DFT results

According to HSE06 hybrid DFT, triclinic C12H18MoS6 in No. 2 has a calculated direct gap Eg^dir of 1.71 eV and a calculated band gap with SOC of 1.71 eV.
According to HSE06 hybrid DFT, Na2HgSnSe4 in I-4 has a calculated direct gap Eg^dir of 1.93 eV, a calculated band gap with SOC of 1.86 eV and a calculated direct gap Eg,dir with spin-orbit coupling included of 1.86 eV.
At the HSE06 hybrid DFT level, triclinic calcium silver fluoride Ca2AgF6 in No. 2 shows a calculated direct gap Eg^dir of 3.03 eV.
At the HSE06 hybrid DFT level, orthorhombic Bi3AsS6 in No. 36 shows a calculated direct gap Eg^dir of 2.08 eV, a calculated band gap with SOC of 1.39 eV and a calculated direct gap Eg,dir with spin-orbit coupling included of 1.44 eV.
According to HSE06 hybrid DFT, triclinic NpKH2Cl8 in No. 2 has a calculated direct gap Eg^dir of 2.71 eV.
At the r2SCAN+U level, Sr4CoFeO8 in Cmmm shows a calculated direct gap Eg^dir of 0.63 eV.
According to HSE06 hybrid DFT, tetragonal potassium sodium iron oxide K2Na4Fe2O5 in No. 136 has a calculated direct gap Eg^dir of 3.14 eV.
According to r2SCAN meta-GGA, CsIO3 in R3m has a calculated direct gap Eg^dir of 3.51 eV and a calculated band gap with SOC of 3.31 eV. Experiment gives it a band gap of 4.2 eV (powder).